Na2LiScCl6 in R3, No. 146, V_Cl⁰ (site 2 of 2), simulation box of 40 atoms; DSH; calculated largest gap near EF: 4.833 eV; cell spin magnetic moment: 1 μB; largest single-site spin moment (m_max): 0.523 μB
InNbO4 in P2/c, No. 13, Zn_Nb, site fraction 1/4; DD-RSH-CAM (remark: doubtful); calculated largest gap near EF: 1.676 eV
Cs3AgF4 in Immm, No. 71, V_Cs⁰ (8-fold site), simulation box of 32 atoms; RS-DDH; calculated largest gap near EF: 3.551 eV; calculated energy gap between occupied and unoccupied states: 0.517 eV; cell spin magnetic moment: 1 μB; largest single-site spin moment (m_max): 0.316 μB
Cd4GeSe6 in Cc, No. 9, Te_Se (site 1 of 6), site fraction 1/24; HISS; calculated largest gap near EF: 1.974 eV; calculated energy gap between occupied and unoccupied states: 1.974 eV [lab value: undoped Cd4GeSe6 (Cc): band gap = 1.77 eV (single crystal, direct, photocurrent quantum yield spectra)]
LaInF6 in Fm-3m, No. 225; r2SCAN; calculated largest gap near EF: 6.923 eV; calculated energy gap between occupied and unoccupied states: 6.923 eV
KCuS in P63/mmc, No. 194; HSE06; calculated largest gap near EF: 1.682 eV; calculated energy gap between occupied and unoccupied states: 1.682 eV
chalcopyrite AgGaS2 in I-42d; mTASK; calculated largest gap near EF: 2.501 eV; calculated energy gap between occupied and unoccupied states: 2.501 eV [lab value: band gap = 2.7 eV (300 K, thermal gap)]
In2Ga5P7 in Cm, No. 8, Hf_In (site 2 of 2), site fraction 1/4; r2SCAN (remark: doubtful: the moment doesn't fit the electron count, so bands are partly filled on this k-mesh); calculated largest gap near EF: 1.204 eV; calculated energy gap between occupied and unoccupied states: 0.000 eV
GaAl2N2P in P1, Sc substituting for Al (site 3 of 4), 1 in 8; HSE06; calculated largest gap near EF: 1.068 eV; calculated energy gap between occupied and unoccupied states: 1.068 eV
SrBi2Al2O7 in R32, No. 155, V_O⁰ (2-fold site), simulation box of 48 atoms; DD-r2SCANH; calculated largest gap near EF: 3.717 eV; calculated energy gap between occupied and unoccupied states: 3.717 eV
NaAgC2N2 in R-3m, No. 166, Cd_Ag, site fraction 1/4; HSE06 (remark: doubtful: the k-mesh, or the interpolation on it, may be too coarse); calculated largest gap near EF: 3.042 eV; cell spin magnetic moment: 0.000 μB; largest single-site spin moment (m_max): 0.000 μB
zinc-blende GaSb in F-43m, Br substituting for Sb, 1 in 16; B3PW91; calculated largest gap near EF: 0.273 eV; calculated energy gap between occupied and unoccupied states: 0.000 eV [lab value: undoped GaSb (zincblende, F-43m): band gap = 0.81 eV (4 K)]
Hg2Zn3Se2Te3 in Cm, neutral O interstitial, 30-atom cell; r2SCAN+D3(BJ); calculated largest gap near EF: 0.337 eV; calculated energy gap between occupied and unoccupied states: 0.337 eV
Cd4Zn4SSe7 in Pm, No. 6; HLE16; calculated largest gap near EF: 2.081 eV; calculated energy gap between occupied and unoccupied states: 2.081 eV
LaAlB2O6 in R-3, No. 148, Ti_La, site fraction 1/4; r2SCAN+D3(BJ); calculated largest gap near EF: 2.949 eV; calculated energy gap between occupied and unoccupied states: 0.000 eV
CaGe2O5 in Pbam, Mn substituting for Ca, 1 in 4; PBEsol; calculated largest gap near EF: 1.259 eV; calculated energy gap between occupied and unoccupied states: 1.259 eV